NbRu4Zn2Ge in P4/mmm, no. 123
functional: PET-OMat-S (machine-learned potential)
remark: without LO-TO splitting
highest Γ-point phonon frequency: 251 1/cm

defect stannite ZnGa2Se4
functional: r2SCAN+D4
formation energy from the elements: -0.76 eV/atom

Mn3Si in Pm-3n, no. 223
functional: WC
density of states within about 0.2 eV of the Fermi energy: 1.427 states/eV per atom
spin polarization P close to the Fermi level: 32.19 %
largest local spin magnetic moment μ_spin: 0.471 μB
expt.: Mn3Si (Fm-3m): ordered moment = 1.72 μB (for Mn, the larger of two Mn sites' moments, at a low temperature, by neutron diffraction, on a single crystal)

Ba3In2WO9 in P-3m1, no. 164
functional: r2SCAN+D3(BJ)
volume per atom: 14.3 Å^3/atom

CsTlAg2Br3Cl in P1, no. 1
functional: LDA
formation energy from the elements: -1.02 eV/atom

ordered Sn0.1Ge0.2Si0.7 in R3m, no. 160
functional: PBEsol
shear modulus (VRH average): 47.37 GPa
Young's modulus (Voigt–Reuss–Hill average): 118.5 GPa
single-crystal elastic constant C11: 144.9 GPa
single-crystal elastic constant C12: 52.27 GPa
single-crystal elastic constant C13: 38.51 GPa
single-crystal elastic constant C33: 165.6 GPa

Cs3PS3 in R3m, no. 160, ε = +1.5% along [1-100], all other strain components zero
functional: PBEsol
remark: without LO-TO splitting
highest Γ-point phonon frequency: 439 1/cm

K3AuSeS in R3c, no. 161
functional: HSE06
calculated electronic band gap: 3.27 eV

Zn3V2O8 in P-1, no. 2
functional: HSE06
lowest optical-branch frequency at the BZ center (negative for an imaginary mode): 73.31 1/cm

Li2BaMg2Ge2 in R-3m, no. 166
functional: PBEsol
crystallographic density D_x: 3.675 g/cm3
nearest-neighbor distance averaged over all atoms: 2.811 Å
cell length a: 4.563 Å
c: 25.93 Å
mean bond length between the Ge site and its 7 nearest neighbours: 2.774 Å
expt.: a = 4.607, c = 26.14 Å (298 K, diffraction)

BeCd2Se3 in P3m1, no. 156
functional: LDA
calculated direct band gap: 0.702 eV

Mg2LuAg in F-43m, no. 216
functional: r2SCAN
formation energy from the elements: -0.14 eV/atom

MoNb in Fd-3m, on the lattice of TaNb
functional: HSE06
density of states within about 0.2 eV of the Fermi energy: 0.660 states/eV per atom

Ta2AlC MAX phase
functional: r2SCAN
volume per atom: 14.3 Å^3/atom

W2TiMoSi4 in Pm, no. 6
functional: r2SCAN
EPC constant λ: 0.568
electron mean free path λ (300 K): 3.581 nm

TeO2 in Fdd2, no. 43, uniaxially strained by +2% along [010]
functional: PBEsol
remark: doubtful: it relaxed to a cell whose proportions differ from the given one's by over 8%
E(ε) − E(0): 1.891 meV per atom
axial stress under uniaxial loading (tensile positive): 2.020 GPa

Ba2RuBO6 in Fm-3m
functional: r2SCAN+SOC
remark: not the ground state
net magnetic moment μ: 0.30 Bohr magnetons per atom

Na2CaHfTe4 in P2/m, no. 10, biaxial ε_∥ = -0.8%, (001) plane
functional: optB88-vdW
E(ε) − E(0): -0.089 meV per atom
mean in-plane normal stress in the tension-positive convention: -0.595 GPa

K2MgBrClI2 in Immm, no. 71
functional: PBE0-1/3
volume per atom: 34.1 Å^3/atom

4H-SiC
functional: PET-OMAD-S (machine-learned potential)
single-crystal elastic constant C44: 148.3 GPa
isotropic Poisson ratio (VRH): 0.175
empirical-model Hv: 26.71 GPa
longitudinal sound velocity v_l (polycrystalline): 11.81 km/s
polycrystalline transverse sound velocity: 7.416 km/s
elastic-constant Debye temperature T_D: 1115 K
expt.: C44 = 169 GPa (hexagonal (4H, 6H), single crystal, one value given for both 4H and 6H), Poisson's ratio = 0.21 (4H, 298 K), Knoop hardness = 23.9 GPa (4-layer polytype, ceramic, 300 g load, mixed 4H/6H, powder with 0.98 wt% O, 3.12 g/cm3), longitudinal speed of sound = 13.5 km/s (4H), Debye temperature = 1300 K (4H, 300 K); SiC (phase not stated): transverse speed of sound = 7.3 km/s

PdCuO2 in C2/m, no. 12, cell parameters taken from PdAgO2
functional: PBEsol
calculated electronic band gap: 0.00 eV

HfRuTiSi2 in I-4m2, no. 119, cell parameters taken from HfRuNiSi2
functional: PBEsol
lowest optical-branch frequency at the BZ center (negative for an imaginary mode): 128.0 1/cm

ZrIr2SSe5 in Cm, no. 8, external pressure of 4.5 GPa
functional: r2SCAN+rVV10
remark: without LO-TO splitting
highest Γ-point phonon frequency: 350 1/cm

CsRbCaCl4 in I4mm, no. 107
functional: rSCAN
volume per atom: 34.5 Å^3/atom